trigonal BiZnMgI [P3m1, #156] was studied in PBE+D3, where its E_f equals -0.21 eV/atom.
hexagonal Ga2La [P6/mmm, #191] (under biaxial strain of -0.75% in the (0001) plane) was studied in PBEsol, where its density of states N(E) averaged over approximately E_F ± 0.2 eV equals 0.583 states/eV per atom, its mean carrier speed at the Fermi energy equals 4.426 10⁵ m/s, its strain energy per atom equals 1.558 meV per atom and its average in-plane stress (tensile positive) equals -1.402 GPa.
Within GW (G₀W₀@PBE), Li4InVO6 [Cm] (+1% biaxial strain in the (001) plane, other dimensions held) is found to have a computed lowest direct bandgap of 5.208 eV.
orthorhombic GeTiO4 [Cmmm, #65] was studied in PBEsol (remark: doubtful), where its static relative permittivity equals 65.2.
Within MACE-MPA-0 (machine-learned potential), rhombohedral AlSc3GaN5 [R3m, #160] is found to have a bulk modulus B_0 of 212 GPa.
Within MACE-MPA-0 (machine-learned potential), tetragonal ZnGeSi2N4 [I-4, #82] is found to have a min. optical phonon freq. at Γ (imag. as negative) of 118.2 cm⁻¹.
orthorhombic GeSiO4 [C2221, #20] (under biaxial strain of +3% in the (001) plane) was studied in MACE-MPA-0 (machine-learned potential), where its volume per atom equals 16.6 Å^3/atom.
Within PBEsol, beta-AlGaO3 (under uniaxial strain of -0.8% in the [100] direction) is found to have a harmonic average of the effective mass of holes over crystal directions of 4.020 m_0, a strain energy per atom of 0.326 meV per atom and a tension-positive uniaxial stress of -1.288 GPa.
Within rev-vdW-DF2, rhombohedral ScTlSe2 [R-3m, #166] is found to have a computed lowest direct bandgap of 1.071 eV.
Within PBEsol, trigonal Nb2SrBa3O9 [P-3m1, #164] (under uniaxial strain of +1% in the [0001] direction) is found to have a cell parameter a of 5.901 Å, a cell parameter along the c axis of 7.736 Å, a ρ of 5.903 g/cm3, an avg. NN distance r_NN of 2.162 Å, a minimum first-shell distance around Sr of 2.394 Å and a distance from Sr to its farthest first-shell neighbor of 2.394 Å.
tetragonal Cu2CdSr2Bi2O8 [I4/mmm, #139] was studied in PBE+D3 (remark: doubtful), where its density of states N(E) averaged over approximately E_F ± 0.4 eV equals 0.167 states/eV per atom.
LaSb2 [Cmce] (+2.4% biaxial strain in the (001) plane) was studied in PBEsol, where its cell parameter a equals 6.474 Å, its b-axis length equals 6.354 Å, its cell parameter along the c axis equals 17.52 Å, its ρ equals 7.047 g/cm3, its avg. NN distance r_NN equals 3.098 Å and its minimum first-shell distance around Sb equals 2.889 Å. In experiments on LaSb2 (Cmce), a = 6.32, b = 6.17, c = 18.57 Å (powder, 300 K, X-ray diffraction, on the paper's own axes).